Calculated properties

1. CsCuSnS₃ (I4̄m2, #119): r2SCAN+rVV10 cell volume per atom 25.5 Å³/atom
2. Sc3Hf2In3 (P63/mcm): r²SCAN cell volume per atom 23.4 Å³/atom
3. Au₂AsP₂ (C2/m, #12): r²SCAN cell volume per atom 20.1 Å³/atom
4. Ba16Cu7ThHfTe7O48 (Amm2): r2SCAN+U cell volume per atom 14.0 Å³/atom
5. NaBa4Lu3H6O6 (P21/c): r²SCAN cell volume per atom 16.2 Å³/atom
6. ZnZr₄N₃ (P6₃/mmc, #194): r²SCAN cell volume per atom 14.1 Å³/atom
7. La2InGe2 (P4/mbm): r²SCAN cell volume per atom 26.6 Å³/atom
8. Ni₄Cu₄Bi₃Sb (Fm3̄m, #225): r²SCAN cell volume per atom 16.6 Å³/atom
9. RbK3Sc36Zr16O8 (P-6m2): r²SCAN cell volume per atom 21.8 Å³/atom
10. As₂O₅ (C2/c, #15): r2SCAN+rVV10 cell volume per atom 10.8 Å³/atom; vs measured: As2O5 (P212121): volume = 12.07 Å³/atom (diffraction)
11. Sc₄TeS₅ (C2/m, #12): r²SCAN cell volume per atom 22.7 Å³/atom
12. Cs₃Bi₂Ta₃O₁₂ (R3̄m, #166): r²SCAN cell volume per atom 20.5 Å³/atom